compound  symmetry  method  result  measured
Ag5Pt  Pmmm  DFT-r2SCAN  density 12.07 g/cm³; mean distance to the nearest neighbour 2.842 Å; mean distance from Pt to its 12 nearest neighbours 2.862 Å  -
Rb<sub>2</sub>LaScS<sub>4</sub>  P2/m  DFT-r2SCAN  density 3.621 g/cm³; mean distance to the nearest neighbour 2.860 Å; lattice constant a 7.092 Å; lattice constant b 4.091 Å; lattice constant c 7.987 Å; β of the conventional cell 107.1 °  -
Cd<sub>3</sub>Zn<sub>2</sub>Se<sub>3</sub>STe  Cm  DFT-HSE06  density 5.348 g/cm³; mean distance to the nearest neighbour 2.518 Å; lattice constant a 22.16 Å; lattice constant b 4.226 Å; lattice constant c 5.950 Å; β of the conventional cell 105.5 °  -
CuP2  P21/c  DFT-r2SCAN  density 4.348 g/cm³; mean distance to the nearest neighbour 2.214 Å; lattice constant a 5.768 Å; lattice constant b 4.793 Å; lattice constant c 7.507 Å; β of the conventional cell 112.5 °  density 4.2 g/cm³ (CuP2 type, 298 K), a = 5.8, b = 4.806, c = 7.526 Å (X-ray diffraction, on the paper's own axes)